Computed values

- InGa3As4 (Pmm2), -1% biaxial strain in the (010) plane: DFT-r2SCAN volume per atom 24 A^3/atom
- Pb₂Mg₂SSe₃ (P3m1), at the lattice parameters of Mg₂Cd₂SSe₃: GLLB-SC calculated energy gap 2.2 eV
- BaSrMgMoO6 (F-43m), at 10 GPa: DFT-HSE06 calculated smallest valence-to-conduction band gap at the same k-point 3.590 eV
- HfSSe (P3m1), -1.5% (0001) biaxial strain: DFT (LDA) calculated smallest valence-to-conduction band gap at the same k-point 1.445 eV
- Ta4Au (I4/m), +2% biaxial strain in the (110) plane: DFT-r2SCAN (remark: without LO-TO splitting) highest Γ-point phonon frequency 181 1/cm
- Zr₃HfC₄ (Cm), at the lattice parameters of HfZr₃B₄: DFT-PBEsol (remark: without LO-TO splitting) highest Γ-point phonon frequency 517 1/cm
- Al₃GaAs₃Sb (Pmm2): GFN1-xTB (tight binding) volume per atom 23 A^3/atom
- IrLiS₂ (P-3m1): DFT-HSE06 calculated energy gap 2.2 eV
- Na2BaSiS4 (I-42m): DFT-PBEsol (remark: without LO-TO splitting) highest Γ-point phonon frequency 498 1/cm
- PtIrMoTa (Pmmm): MACE-MPA-0 (machine-learned potential) (remark: without LO-TO splitting) highest Γ-point phonon frequency 174 1/cm
- Sc4SiGe3 (Cm): rSCAN (remark: doubtful: it includes the strain energy of another functional's geometry) ΔH_f -0.9 eV atom⁻¹
- KF (Fm-3m): DFT-HSE06 volume per atom 19 A^3/atom [measured: volume = 19.11 Å³/atom (diffraction)]
- CaAs2O6 (C2/m): DFT-r2SCAN conduction-band effective mass 0.52 m_0
- Al₃Ba₂Ge (P-6m2): SevenNet-0 (machine-learned potential) incompressibility 32 GPa
- La₆As₃P (Cm), +1.5% uniaxial strain parallel to [100]: DFT-r2SCAN density of states within about 0.2 eV of the Fermi energy 0.741 states/eV per atom
- Zn₄SrBa₃O₈ (Pm): DFT-PBEsol conduction-band effective mass 0.32 m_0